{"formula": "Nb2CN", "sg": "Pmm2", "case": "biaxially strained by +2% in the (100) plane", "xc": "BLYP", "V/N [Å³/atom]": 12.1}
{"formula": "NaSb2NbO6", "sg": "P4mm", "xc": "SevenNet-l3i5 (machine-learned potential)", "V/N [Å³/atom]": 15.9}
{"formula": "Ag2MgGeS4", "sg": "I-4", "xc": "PET-MAD-S 1.6 (machine-learned potential)", "V/N [Å³/atom]": 22.4}
{"formula": "aluminum phosphide", "sg": "P63/mmc", "xc": "GFN1-xTB (tight binding)", "V/N [Å³/atom]": 29.3}
{"formula": "IrCuF8", "sg": "Imm2", "case": "-1.5% [100] uniaxial strain", "xc": "GGA-PBEsol", "V/N [Å³/atom]": 13.2}
{"formula": "ZnIn6GeN8", "sg": "P3m1", "xc": "PBE+D3(BJ)", "V/N [Å³/atom]": 14.7}
{"formula": "cubic tin telluride", "xc": "PET-OMAD-S (machine-learned potential)", "V/N [Å³/atom]": 31.0, "measured": "volume 31.45 Å³/atom (diffraction)"}
{"formula": "Ba2BiSbO6", "sg": "Fm-3m", "xc": "MACE-MPA-0+D3(BJ) (machine-learned potential)", "V/N [Å³/atom]": 16.1, "measured": "volume 15.79 Å³/atom (diffraction)"}
{"formula": "SnSi2", "sg": "C2/m", "xc": "GFN1-xTB (tight binding)", "V/N [Å³/atom]": 24.9}
{"formula": "NiVBi2O8", "sg": "Imm2", "xc": "PBE+U", "V/N [Å³/atom]": 12.6}
{"formula": "A15 Mo3Ga", "sg": "Pm-3n", "case": "biaxially strained by -1% in the (001) plane", "xc": "PET-MAD-S 1.6 (machine-learned potential)", "V/N [Å³/atom]": 14.9, "measured": "unstrained Mo3Ga (Pm-3n): volume 15.05 Å³/atom (45 K, diffraction)"}
{"formula": "GaAlPSb", "sg": "Pmm2", "xc": "MACE-MPA-0 (machine-learned potential)", "V/N [Å³/atom]": 24.8}
{"formula": "Ga2AlP2As", "sg": "P3m1", "case": "at 2 GPa", "xc": "GGA-PBEsol", "V/N [Å³/atom]": 20.5}
{"formula": "TaReSe3Te", "sg": "P3m1", "case": "at 3 GPa", "xc": "PBE+D3(BJ)", "V/N [Å³/atom]": 20.4}
{"formula": "Li8SiGeO8", "sg": "Amm2", "case": "+1.6% [010] uniaxial strain", "xc": "GGA-PBEsol", "V/N [Å³/atom]": 9.4}
{"formula": "BaSrZr2O6", "sg": "P4/mmm", "xc": "SevenNet-l3i5 (machine-learned potential)", "V/N [Å³/atom]": 15.1}